Li2TeS3 (P21/c): calculated and measured properties

Band gap
- calculated, DFT-PBEsol: 0.64 eV
- calculated, N12-SX: 1.28 eV
- calculated, DFT-HSE06: 1.62 eV
- calculated, DFT-r2SCAN: 1.35 eV
- calculated, r2SCAN+rVV10: 1.16 eV
- calculated, TASK: 1.15 eV
- calculated, DD-RSH-CAM with spin-orbit coupling: 1.83 eV
- calculated, HSE06, with r2SCAN's spin-orbit correction: 1.59 eV
- calculated, SG4: 0.64 eV
- calculated, DFT (LDA): 0.57 eV
- lab: 1.95 eV (powder, diffuse reflectance)

Highest zone-center phonon (calculated without LO-TO splitting)
- calculated, DFT-r2SCAN: 383 cm⁻¹
- lab: 364 cm⁻¹ (powder, FT-Raman spectroscopy)